Calculations on Ag3Sb in Pmm2 with PET-OMAD-S (machine-learned potential) yield a formation energy of 0.08 eV per atom. Experimentally, it has a formation enthalpy of 0.841 kJ/mol (298.15 K, solid-state galvanic cell). With PBE+D3(BJ), we obtain for triclinic SbI<sub>3</sub>Cl<sub>8</sub> in P-1, No. 2 a formation energy of -0.63 eV per atom. With DFT-LDA, we obtain for tetragonal Co<sub>2</sub>HfSi<sub>2</sub> in I4/mmm, No. 139 (remark: doubtful: it includes the strain energy of another functional's geometry) a formation energy of -0.87 eV per atom. Calculations on rocksalt ZnO in Fm-3m, No. 225 with DFT (PBE) yield a formation energy of -1.28 eV per atom. In the lab, ZnO (wurtzite, P63mc) shows a formation enthalpy of -350.5 kJ/mol (298.15 K). With DFT (PBEsol), we obtain for cubic KIn<sub>2</sub>Ga in F-43m, No. 216 a formation energy of 0.02 eV per atom. Calculations on rhombohedral CsCd<sub>4</sub>As<sub>3</sub> in R-3m, No. 166 with DFT-LDA (remark: doubtful: it includes the strain energy of another functional's geometry) yield a formation energy of -0.20 eV per atom. With DFT (PBE), we obtain for Ca2N in R-3m a formation energy of -0.73 eV per atom. With SevenNet-0 (machine-learned potential), we obtain for monoclinic Na<sub>4</sub>SnO<sub>3</sub> in Cc, No. 9 a formation energy of -1.42 eV per atom. With DFT (PBE), we obtain for monoclinic Rh<sub>2</sub>CdPbGe<sub>2</sub> in Cm, No. 8 a formation energy of -0.13 eV per atom. With DFT (PBE), we obtain for monoclinic GeSi<sub>3</sub>C<sub>3</sub>Sn in Cm, No. 8 (remark: doubtful: it includes the strain energy of another functional's geometry) a formation energy of 0.31 eV per atom. With DFT (r2SCAN), we obtain for tetragonal Ag<sub>2</sub>Sb<sub>2</sub>Te<sub>3</sub>Se in I4/mmm, No. 139 a formation energy of -0.06 eV per atom. Calculations on rhombohedral SrCaSTe in R3m, No. 160 with PW91 (remark: doubtful: it includes the strain energy of another functional's geometry) yield a formation energy of -2.04 eV per atom.